DFT results

1. rhombohedral PbFe$_{2}$TiO$_{6}$ [R3, rhombohedral], -0.5% biaxial strain in the (0001) plane: PBEsol length of lattice vector a 5.242 angstrom, cell parameter along the c axis 14.12 angstrom, density 6.860 g/cc, average nearest-neighbour interatomic distance 1.986 angstrom, shortest bond length from Fe to its first coordination sphere 1.919 angstrom, maximum distance from Fe to its first-shell neighbors 2.113 angstrom
2. cubic NbRh$_{3}$ [Pm$\bar{3}$m, cubic], at 7.5 GPa: PBEsol length of lattice vector a 3.814 angstrom, density 12.02 g/cc, average nearest-neighbour interatomic distance 2.697 angstrom, mean distance between the rhodium site and the 12 closest atoms 2.697 angstrom [lab value: NbRh3 (L1_2, Pm-3m) at ambient pressure: a = 3.865 Å]
3. Ni3In2Sb2 [C2/m], +3% biaxial strain in the (001) plane: r2SCAN length of lattice vector a 12.74 angstrom, cell length b 4.227 angstrom, cell parameter along the c axis 4.956 angstrom, density 8.252 g/cc, average nearest-neighbour interatomic distance 2.575 angstrom, shortest bond length from Ni to its first coordination sphere 2.527 angstrom
4. monoclinic ordered Ge$_{0.25}$Si$_{0.75}$O$_{2}$ [P2/m, monoclinic], -2% biaxial strain in the (010) plane: PBEsol length of lattice vector a 4.163 angstrom, cell length b 2.762 angstrom, cell parameter along the c axis 8.350 angstrom, density 4.927 g/cc, average nearest-neighbour interatomic distance 1.774 angstrom, shortest bond length from Ge to its first coordination sphere 1.841 angstrom
5. hexagonal BaTl$_{2}$ [P6$_{3}$/mmc, hexagonal], +1% biaxial strain in the (0001) plane: PBEsol length of lattice vector a 5.298 angstrom, cell parameter along the c axis 8.243 angstrom, density 9.052 g/cc, average nearest-neighbour interatomic distance 3.263 angstrom, shortest bond length from Ba to its first coordination sphere 3.494 angstrom, maximum distance from Ba to its first-shell neighbors 4.121 angstrom
6. trigonal LiBS$_{2}$ [P3m1, trigonal], -2% uniaxial strain along [0001]: LDA length of lattice vector a 3.297 angstrom, cell parameter along the c axis 6.004 angstrom, density 2.406 g/cc, average nearest-neighbour interatomic distance 1.941 angstrom, shortest bond length from B to its first coordination sphere 1.752 angstrom, maximum distance from B to its first-shell neighbors 1.752 angstrom
7. cubic Li$_{3}$Ga [Fm$\bar{3}$m, cubic], -1% uniaxial strain along [111]: PBE length of lattice vector a 6.365 angstrom, density 2.333 g/cc, average nearest-neighbour interatomic distance 2.735 angstrom, shortest bond length from Ga to its first coordination sphere 2.736 angstrom, maximum distance from Ga to its first-shell neighbors 2.763 angstrom, mean ε$_{trans}$ 0.119 %
8. BaNiO3-type BaTiS$_{3}$, -0.5% uniaxial strain along [1-100]: PBE length of lattice vector a 6.786 angstrom, cell parameter along the c axis 5.848 angstrom, density 3.993 g/cc, average nearest-neighbour interatomic distance 2.626 angstrom, shortest bond length from S to its first coordination sphere 2.433 angstrom, maximum distance from S to its first-shell neighbors 2.436 angstrom [lab value: unstrained BaTiS3 (P63/mmc): a = 6.756, c = 5.798 Å (diffraction)]